{"formula": "Y₂Tc₃NiB₄", "sg": "P-4m2, #115", "case": "spin polarization neglected", "xc": "r2SCAN+rVV10", "density ρ [g/cm³]": 6.96, "atomisation energy per atom [eV/atom]": 6.28, "Fermi-level density of states [per eV per atom]": 0.495}
{"formula": "GdRh₅H₄", "sg": "P1, #1", "xc": "r2SCAN", "V/N [Å³/atom]": 11}
{"formula": "defect chalcopyrite CdGa₂Se₄", "sg": "I-4, #82", "xc": "DD-RSH-CAM with spin-orbit coupling", "computed electronic band gap [eV]": 2.7, "experimental value": "band gap = 2.47 eV (powder, 295 K, diffuse reflectance)"}
{"formula": "CoFeTe2", "sg": "P-3m1", "case": "no spin", "xc": "r2SCAN+rVV10", "density ρ [g/cm³]": 9.05, "atomisation energy per atom [eV/atom]": 3.54, "Fermi-level density of states [per eV per atom]": 0.816}
{"formula": "LiBF4", "sg": "I-42m", "xc": "r2SCAN", "magnetic moment per atom [Bohr magnetons per atom]": 0.0}
{"formula": "Nd₅AgSe₈", "sg": "I-4, #82", "xc": "r2SCAN", "formation energy [eV/atom]": -2.0}
{"formula": "Rb₃Mn₂Pd₂F₁₂", "sg": "Cmmm, #65", "xc": "r2SCAN+U", "highest magnetic moment on any atom [μ_B]": 3.63, "magnetic polarization J [T]": 0.00, "magnitude of the spin polarisation of the Fermi-level density of states [%]": 0.0, "ferromagnetic stabilization energy relative to the lowest competing magnetic order [meV per magnetic atom]": -91}
{"formula": "Tl2BaTa2O7", "sg": "I4/mmm", "xc": "r2SCAN+rVV10", "magnetic moment per atom [Bohr magnetons per atom]": 0.0}